{"formula": "ordered W₀.₅Mo₀.₅Co₃", "sg": "P-6m2", "case": "at 15 GPa", "xc": "DFT-PBE", "magnetic moment per atom [μ_B/atom]": 0.2}
{"formula": "ordered Zr₂Ga₀.₅Al₀.₅C", "sg": "P-6m2", "xc": "DFT-PBE", "lattice parameter a [Å]": 3.325, "c-axis length [Å]": 14.43, "calculated density [g/cm3]": 5.835, "mean nearest-neighbour distance [Å]": 2.480}
{"formula": "molybdite (molybdic anhydride)", "case": "-1% uniaxial strain along [100]", "xc": "rev-vdW-DF2", "lattice parameter a [Å]": 14.00, "b lattice parameter [Å]": 3.707, "c-axis length [Å]": 3.906, "calculated density [g/cm3]": 4.719, "mean nearest-neighbour distance [Å]": 1.770, "distance from molybdenum to the closest atom in its first coordination shell [Å]": 1.684, "lab value": "MoO3 (Pnma): a = 13.855, b = 3.699, c = 3.962 Å (diffraction, on the paper's own axes); unstrained MoO3 (Pnma): density = 4.7 g/cm³ (given as relative density)"}
{"formula": "CrMoO6", "sg": "P4mm", "xc": "DFT-PBE", "remark": "doubtful", "c-axis length [Å]": 4.691}
{"formula": "HfV", "sg": "Pm-3m", "xc": "DFT-PBE", "remark": "not the ground state", "magnetic moment per atom [μ_B/atom]": 1.1}
{"formula": "Pb₆Se₇Sn", "sg": "I4/mmm", "xc": "DFT-PBE", "lattice parameter a [Å]": 4.382, "c-axis length [Å]": 43.38, "calculated density [g/cm3]": 7.632, "mean nearest-neighbour distance [Å]": 3.080}
{"formula": "GeSi₂", "sg": "Cm", "case": "+2% uniaxial strain along [100]", "xc": "DFT-PBEsol", "strain-induced change in total energy [meV per atom]": 3.614, "uniaxial stress (tension positive) [GPa]": 2.772}
{"formula": "Mo₂P₄TaW", "sg": "Pmm2", "case": "+1.6% biaxial strain in the (001) plane", "xc": "revPBE", "calculated band-gap energy [eV]": 0.0}
{"formula": "ordered Ga₀.₅Al₀.₅N", "sg": "Pmc2₁", "case": "-2% uniaxial strain along [010]", "xc": "DFT-HSE06", "calculated direct band gap [eV]": 4.406}
{"formula": "CrInO₃", "sg": "Pna2₁", "case": "spins alternating (001) planes", "xc": "PBE+U", "magnetic moment per atom [μ_B/atom]": 0.0}
{"formula": "w-boron nitride", "sg": "P6₃mc", "xc": "MACE-MPA-0+D3(BJ) (machine-learned potential)", "incompressibility [GPa]": 432, "lab value": "bulk modulus = 400 GPa (wurtzite, 300 K)"}
{"formula": "In4P3As", "sg": "Amm2", "xc": "GFN1-xTB (tight binding)", "mean atomic volume [Å³ per atom]": 27}
{"formula": "ordered Mg₀.₂₅Cd₀.₂₅Zn₀.₅O", "sg": "Pm", "case": "+4.5% shear strain between [100] and [010]", "xc": "GW (G0W0@PBEsol)", "calculated band-gap energy [eV]": 1.7}
{"formula": "AsCdGeN", "sg": "P3m1", "xc": "DFT-PBE", "ΔH_f [eV atom⁻¹]": 0.1}
{"formula": "GaNiTb", "sg": "Pnma", "xc": "DFT-PBE", "mean atomic volume [Å³ per atom]": 18}
{"formula": "ordered HfSn₀.₅Si₀.₅O₄", "sg": "I-4m2", "xc": "DFT-r2SCAN", "ΔH_f [eV atom⁻¹]": -3.0}